Computed values

| Compound | Space group | Theory | Bulk modulus [GPa] | experiment |
|---|---|---|---|---|
| CdFe2(AsO4)2(OH)2 | No. 14 | r2SCAN+U | 80 | - |
| CdZnPb2As4 | No. 82 | r2SCAN+rVV10 | 55 | - |
| monoclinic CaGa2O4 | - | DFT (r2SCAN) | 84 | - |
| A15 V3Si | - | DFT (PBEsol) | 212 | bulk modulus 176 GPa (300 K) |
| CaLa2Bi2 | P4/mbm | DFT (r2SCAN) | 48 | - |
| FeAl2S4 | P-3m1 | r2SCAN+rVV10 | 43 | - |
| BaSiO3 | P-1 | DFT (r2SCAN) | 66 | - |
| Zn3ScGaO6 | No. 160 | DFT (r2SCAN) | 171 | - |